DFT results

As measured, Sr2GaSbO6 (I4/m) has a band gap of 3.52 eV (powder, 295 K, diffuse reflectance). According to HSEsol, tetragonal double perovskite Sr2GaSbO6 has a calculated bandgap of 3.54 eV. According to r²SCAN, a dilute Cu solute in Zr4Ta9C11 (P-3m1) has a Cu solution enthalpy of 2.20 eV, a solution energy of Cu referenced to its chemical potential at saturation of 2.20 eV, a relaxation volume of the Cu solute of 8.6 Å3 and a heat of solution at saturation minus that from the element of 0.00 eV. According to r²SCAN, LaIr2 (Fd-3m) has a compression modulus of 187 GPa. At the HSE level, triclinic SbCNS3F6 (P-1) shows a calculated bandgap of 1.12 eV.